With HSE06 hybrid DFT, we obtain for Ti3Si4C7 (R3m) a theoretical smallest direct gap of 1.977 eV.

With HSE06 hybrid DFT, we obtain for Ta2BaAs2O11 (R-3m) a theoretical smallest direct gap of 4.317 eV.

Calculations on ScGaN2 (P-3m1) (on the lattice of InGaN2) with DFT-LDA yield a theoretical smallest direct gap of 0.868 eV.

Calculations on Xe (P63/mmc) (at 8 GPa) with B3PW91 yield a theoretical smallest direct gap of 8.307 eV. When Xe (Fm-3m) at ambient pressure is measured, the band gap is 9.3 eV (exciton series limit in absorption and reflection).

With DD-r²SCANH, we obtain for C3H20N4S10 (Fmm2) a theoretical smallest direct gap of 3.632 eV.

Calculations on C3S8 (P-1) (at 3 GPa) with TASK yield a theoretical smallest direct gap of 1.888 eV.

With r2SCAN meta-GGA, we obtain for Ga4AlAs3Sb2 (Imm2) (at 2 GPa) a theoretical smallest direct gap of 0.756 eV.

With DFT (PBEsol), we obtain for SnZnGePAs (P1) (+2% biaxial strain in the (001) plane) (remark: doubtful: the gap is so narrow that the bands may be crossed or inverted) a theoretical smallest direct gap of 0.149 eV.

Calculations on LuCaNaH6 (P-6) (-0.8% biaxial strain in the (11-20) plane) with PBEsol+D3(BJ) yield a theoretical smallest direct gap of 3.440 eV.

Calculations on PbInIO6 (P312) with QSGW yield a theoretical smallest direct gap of 4.874 eV.

Calculations on SbAs3Se6 (P21/m) (-1.6% uniaxial strain along [100]) with HLE17 yield a theoretical smallest direct gap of 0.976 eV.

With HSE06 hybrid DFT, we obtain for WCo2Si3 (P-4m2) a theoretical smallest direct gap of 0.856 eV.

With GLLB-SC, we obtain for BiAuCs2 (Cmcm) a theoretical smallest direct gap of 2.102 eV.

Calculations on Li2MgSiTe4 (I-4) with HSE06 hybrid DFT yield a theoretical smallest direct gap of 2.683 eV.

With ωB97X, we obtain for PtSnTiS6 (P3m1) (-0.8% biaxial strain in the (0001) plane) a theoretical smallest direct gap of 5.585 eV.

Calculations on GaAuS2 (I-42d) (on the lattice of AgGaS2) with HSE06 hybrid DFT yield a theoretical smallest direct gap of 1.041 eV and an optical transition energy (median) of 6.174 eV.